Calculated properties

Ga2AlP3 (Pm) by DD-PBE0 → calculated widest gap in the density of states around E_F 2.209 eV, calculated highest occupied to lowest unoccupied eigenvalue gap 2.209 eV
AgGaTe2 (I-42d), Sc substituting for Ag, 1 in 8 by WC → calculated widest gap in the density of states around E_F 0.351 eV, calculated highest occupied to lowest unoccupied eigenvalue gap 0.000 eV; vs measured: undoped AgGaTe2 (I-42d): band gap 1.32 eV
Sn3GeS3Se5 (Pm), Ta replacing Sn (Ta(Sn)) (next to 2 S and 4 Se), 1 in 6 by HSE06+D3(BJ) (remark: doubtful) → calculated widest gap in the density of states around E_F 0.557 eV, net μ_spin per cell 0.000 μ_B, highest spin magnetic moment among all atomic sites 0.000 μ_B
V4O9N (P1), middle pair by HSE06+D3(BJ) (remark: doubtful) → calculated widest gap in the density of states around E_F 1.561 eV